Simulation summary

Crystal & Space group & System & Functional & Remark & Result & measured \\
\hline
Ag$_2$In$_4$AsPTe$_4$ & C222, orthorhombic & - & BEEF-vdW & - & formation energy from the elements -0.2 eV/atom & - \\
YCu$_{11}$Zn & P-1, triclinic & - & r²SCAN+SOC & - & DOS within ~0.4 eV of E$_F$ 0.355 states/eV per atom & - \\
Be6NiZn & R-3m & (11-20) surface, 9.2 Å film & r²SCAN+rVV10 & - & specific surface energy 2.0 J/m2 & - \\
Mg2Pt6B & P4/mmm & neutral Pt vacancy (14-fold site), 36-atom cell & HSE06 hybrid DFT & - & DOS within ~0.4 eV of E$_F$ 0.398 states/eV per atom & - \\
2H-AgAlO$_2$ & - & Mo on the Ag site (MoAg), 1 out of 8 & HSE06 hybrid DFT & doubtful: two programs disagree under PBEsol & largest on-site spin moment 2.558 μB & - \\
CaSn$_3$Se$_4$ & Pm-3m, cubic & - & HSE06 hybrid DFT & - & calculated E$_{gap}$ 0.0 eV & - \\
Fe$_4$Co$_2$SnSi & P-4m2, tetragonal & - & HSE06 hybrid DFT & - & net magnetization 1.8 Bohr magnetons per atom & - \\
BaSr2Ag12 & Fmmm & - & MACE-MPA-0 (machine-learned potential) & - & transverse wave speed c$_T$ in a polycrystalline solid 1.146 km s⁻¹; Debye temperature from elastic constants 132.2 K & - \\
Hf$_2$Zr$_2$S$_5$Se$_3$ & P3m1, trigonal & As on the S site (AsS) (site 5 of 5), 1 out of 15 & r²SCAN+D3(BJ)-ATM & - & calculated width of the largest electronic gap close to E$_F$ 0.277 eV; calculated energy gap between occupied and unoccupied states 0.033 eV & - \\
Fr$_2$Ni$_3$Te$_4$ (110) surface & Fmmm, orthorhombic & film thickness 5.7 Å & DFT (PBEsol) & - & calculated E$_{gap}$ 0.0 eV & - \\
FePdNi$_2$N & P4/mmm, tetragonal & Mn on the Fe site (MnFe), 1 out of 6 & SevenNet-l3i5 (machine-learned potential) & - & energy of substitution -0.2 eV & - \\
CsCl-type FeAl & - & - & optB86b-vdW & - & DOS within ~0.4 eV of E$_F$ 1.190 states/eV per atom; spin polarisation of the electronic states near the Fermi level -54.70 %; largest on-site spin moment 0.665 μB & ordered moment = 0 μB (for Fe) \\
BaPdSi$_3$ (100) surface & I4mm, tetragonal & film thickness 4.4 Å & MS-PBEl & doubtful: it includes the strain energy of another functional's geometry & specific surface energy 0.7 J/m2 & - \\
Ti2ZrMoSe8 & - & Sb substituting for Se (next to 1 Mo and 2 Ti) in a sheet, 1 in 16 & optPBE-vdW & - & DOS within ~0.4 eV of E$_F$ 0.411 states/eV per atom; spin polarisation of the electronic states near the Fermi level 9.35 %; total spin magnetic moment of the cell 2.593 μB; largest on-site spin moment 1.474 μB & - \\
Sr3CaZn2 & P4/mmm & - & r²SCAN+SOC & - & formation energy from the elements -0.1 eV/atom & - \\
W$_3$VS$_6$Se$_2$ & Imm2, orthorhombic & P on the S site (P$_\text{S}$) (next to 3 W), 1 out of 12 & HSE12s & - & DOS within ~0.4 eV of E$_F$ 0.286 states/eV per atom & - \\
In$_5$AlAs$_3$Sb$_3$ (110) surface & Amm2, orthorhombic & film thickness 8.2 Å & HSE06 hybrid DFT & - & DOS within ~0.2 eV of E$_F$ 0.221 states/eV per atom & - \\
CaFe$_2$SiP (100) surface & I4mm, tetragonal & film thickness 5.8 Å & WC & - & calculated E$_{gap}$ 0.0 eV & - \\
GeS$_2$ & P4$_2$/nmc, tetragonal & Sc on the Ge site (ScGe), 1 out of 8 & DFT-LDA & doubtful: it includes the strain energy of another functional's geometry & energy of substitution -2.3 eV & - \\
Y$_2$Sc$_4$InN$_7$ & R-3m, rhombohedral & neutral Sc vacancy (VSc) (site 2 of 2), periodic cell with 42 atoms & HSE06 hybrid DFT & doubtful & total spin magnetic moment of the cell 1 μB & - \\
Mn$_3$TeO$_8$ & C2/m, monoclinic & - & optB86b-vdW & not the ground state & DOS within ~0.4 eV of E$_F$ 0.325 states/eV per atom; spin polarisation of the electronic states near the Fermi level 29.61 % & - \\
In$_2$MnTeO$_8$ & Cmmm, orthorhombic & Cd on the In site (CdIn), 1 out of 4 & PBEsol+SOC & - & total spin magnetic moment of the cell 4.998 μB; largest on-site spin moment 2.639 μB; largest orbital moment magnitude on any atom 0.019 μB & - \\
SrAgTeF & P4/nmm & Sb substituting for Te, 1 in 8 & DFT (PBEsol) & doubtful & total spin magnetic moment of the cell 0.333 μB; largest on-site spin moment 0.074 μB & - \\
SnGe (001) surface & Pmma, orthorhombic & 18.5 Å thick hydrogen-passivated film & rSCAN & - & DOS within ~0.2 eV of E$_F$ 0.041 states/eV per atom & - \\